1. PbFI, 2D slab, -1% in-plane uniaxial strain perpendicular to the shortest lattice vector: N12-SX theoretical energy band gap 3.26 eV
2. σ-Ni2P2O7 (P21/c): r²SCAN (remark: not the ground state) mean atomic volume 10.3 Å³/atom [experiment: volume = 10.71 Å³/atom (diffraction)]